Formula	Space group	System	Functional	Remark	Result	experimental value
Sc2AlIn3N6	P1	-1.5% biaxial strain in the (010) plane	DFT (PBE)	-	a-axis length 5.929 angstrom; cell parameter along the b axis 6.066 angstrom; cell length c 6.429 angstrom; density ρ 5.268 g/cm³; mean NN distance 2.027 angstrom; shortest In–X distance (X in the first shell) 2.132 angstrom	-
WMoSSe3	P3m1	-	GFN1-xTB (tight binding)	-	atomic volume 18.8 A^3/atom	-
MnPtNi6	Pmm2	-	DFT (PBEsol)	-	density ρ 11.06 g/cm³; mean NN distance 2.485 angstrom; a-axis length 4.094 angstrom; cell parameter along the b axis 5.041 angstrom; cell length c 4.379 angstrom; Pt-site bond length averaged over the 12 nearest neighbours 2.530 angstrom	-
wurtzite GaN	P6_3mc	-2% biaxial strain in the (0001) plane	PET-OMat-S (machine-learned potential)	-	atomic volume 11.4 A^3/atom	unstrained GaN (P63mc): volume = 11.52 Å³/atom (diffraction)
PbMg2SeTe2	Imm2	+1% uniaxial strain along [010]	DFT (r2SCAN)	-	a-axis length 4.497 angstrom; cell parameter along the b axis 4.763 angstrom; cell length c 19.84 angstrom; density ρ 4.609 g/cm³; mean NN distance 2.762 angstrom; shortest Te–X distance (X in the first shell) 2.778 angstrom	-
AgCo2Ni	Pmm2	-	vdW-DF-C09	-	atomic volume 12.2 A^3/atom	-
LiLaP2O7	I-4m2	on the lattice of LiLaSb2O7	PW91	doubtful	DOS within ~0.4 eV of EF 0.185 states/eV per atom	-
Co2PdPtCu4	P4mm	-	EAM (force field)	-	Hill-averaged shear modulus GH 47.20 GPa; Young's modulus (Voigt–Reuss–Hill average) 126.8 GPa; stiffness matrix element C11 207.1 GPa; stiffness matrix element C12 76.37 GPa; stiffness matrix element C13 120.9 GPa; stiffness matrix element C33 164.4 GPa	-